Simulation summary

F7KSc2 [No. 65] | PBE | computed band gap: 5.76 eV
S3TaTl [No. 160] | r2SCAN | computed band gap: 0.81 eV [experiment: S3TaTl (chain structure of edge-sharing double octahedra, Pnma): band gap = 0.78 eV (powder, optical measurement)]
AuCs2I6Rh [No. 225] | HSE06 | computed band gap: 0.00 eV
Cs2F5Mn [No. 123] | r2SCAN+U | computed band gap: 2.37 eV
HfSSe2 [No. 11] | HSE06 | computed band gap: 1.07 eV
ITe2V2 [No. 156] | r2SCAN+rVV10 | computed band gap: 0.00 eV
Al3N4Sc [No. 6] | r2SCAN | computed band gap: 4.15 eV
RbAsF6 [R-3] | HSE06 | computed band gap: 8.25 eV